First-principles data

When TaNb₃BiN₃ in Cm, No. 8 is calculated with r²SCAN+SOC, the theoretical band gap is 0.00 eV. We ran PET-OMAD-S (machine-learned potential) on SnGeO₄ in I4̄m2, No. 119 and found that its mean lattice thermal conductivity at 300 K is 11.44 W/(m K), its lattice thermal conductivity across the c axis at 300 K is 11.73 W/(m K), its lattice thermal conductivity along the c axis at 300 K is 10.87 W/(m K) and its mean lattice thermal conductivity at 300 K with a single isotope of each element is 11.59 W/(m K). When CsZn₄BiAs₂ in P4/mmm, No. 123 (+2% uniaxial strain along [001]) is calculated with DFT (LDA), the density of states within about 0.2 eV of the Fermi level is 0.199 states/eV per atom, the energy relative to the unstrained cell is 1.532 meV/atom and the uniaxial stress, positive in tension is 0.681 GPa. When Ti3Mn2Fe in P4/mmm is calculated with optB88-vdW, the theoretical band gap is 0.00 eV. When L12 ZrAl3 in Pm-3m (at 3 GPa) is calculated with DFT (LDA), the density of states within about 0.2 eV of the Fermi level is 0.441 states/eV per atom and the mean Fermi velocity is 7.292 10⁵ m/s. We ran DFT (PBEsol) on SrTiPt2Al in I-4m2 and found that its theoretical band gap is 0.00 eV. We ran mBEEF on h-TiAl₂ (+6.75% shear strain between [100] and [001]) and found that its density of states within about 0.2 eV of the Fermi level is 0.399 states/eV per atom, its energy relative to the unstrained cell is 20.75 meV/atom and its shear stress is 6.423 GPa. When SnPtTe₄ in Imma, No. 74 is calculated with PET-MAD-S 1.6 (machine-learned potential), the energy of formation is -0.28 eV/atom. When Al₂NP in Pmn2₁, No. 31 (at 6 GPa) is calculated with DFT (PBEsol), the lowest optical phonon at the zone centre (negative if imaginary) is 62.32 cm⁻¹. We ran DFT (r2SCAN) on Ca₂Co₂Ge₂C in C2/m, No. 12 (remark: without LO-TO splitting) and found that its top optical phonon is 901 cm-1. We ran DFT (PBEsol) on BaWS₄ in I4₁/a, No. 88 and found that its volume is 27.5 Å³/atom. We ran AM05 on TiRuAuPt in Pmmm, No. 47 and found that its energy of formation is -0.47 eV/atom. When Al₃NPAs in Imm2, No. 44 (-3% biaxial strain in the (001) plane) is calculated with vdW-DF3-opt2, the energy relative to the unstrained cell is 14.95 meV/atom and the mean in-plane stress, positive in tension is -4.637 GPa. When In₃NAsSb in P3m1, No. 156 is calculated with DFT (r2SCAN), the lattice constant a is 4.130 Å, the lattice constant c is 10.49 Å, the density is 5.951 g/cm³, the mean distance to the nearest neighbour is 2.447 Å, the shortest distance from In to its first shell of neighbours is 2.162 Å and the longest distance from In to its first shell of neighbours is 2.740 Å. We ran MACE-MPA-0 (machine-learned potential) on Ti₂RhCuAl₂ in P6̄m2, No. 187 (remark: without LO-TO splitting) and found that its top optical phonon is 345 cm-1. When TiIr2Cu in I4/mmm is calculated with DFT (LDA), the energy of formation is -0.47 eV/atom. When Na₃GaP₂O₈ in C2/m, No. 12 is calculated with hybrid DFT (HSE06), the theoretical band gap is 6.06 eV. We ran hybrid DFT (HSE06) on YScCu in P4/nmm, No. 129 and found that its volume is 23.1 Å³/atom. We ran revPBE0 on Y₃Sc₂GaN₆ in P3m1, No. 156 and found that its theoretical smallest direct gap is 2.630 eV. When YB₂C₂ in I4/mcm, No. 140 is calculated with DFT (r2SCAN), the resistivity from phonons at 300 K (in the basal plane) is 13.97 μΩ cm, the resistivity from phonons at 300 K (along c) is 17.09 μΩ cm, the electron-phonon coupling constant λ is 0.489 and the electrons' mean free path at 300 K is 10.45 nm. Measurements on YB2C2 (P4/mbm) find an electron–phonon coupling constant of 0.4 (polycrystal, by McMillan's formula, McMillan formula with Tc = 1.0 K). When PbAg₂S₂ in P3̄m1, No. 164 is calculated with DFT (r2SCAN), the density is 7.268 g/cm³, the mean distance to the nearest neighbour is 2.721 Å, the lattice constant a is 4.259 Å, the lattice constant c is 7.083 Å and the mean distance from the Pb site to its 6 nearest neighbours is 2.990 Å. When LiLu₂RuO₆ in P2₁/c, No. 14 (-0.8% uniaxial strain along [010]) is calculated with PET-OMat-S (machine-learned potential), the energy relative to the unstrained cell is 0.409 meV/atom and the uniaxial stress, positive in tension is -1.412 GPa. When CsKTe in P4/nmm, No. 129 is calculated with DFT (LDA), the hole mass (harmonic mean over directions) is 1.416 m_e. We ran DFT (r2SCAN) on YNaO₂ in C2/m, No. 12 and found that its density is 4.333 g/cm³, its mean distance to the nearest neighbour is 2.345 Å, its lattice constant a is 5.894 Å, its lattice constant b is 3.403 Å, its lattice constant c is 5.837 Å and its β of the conventional cell is 109.6 °.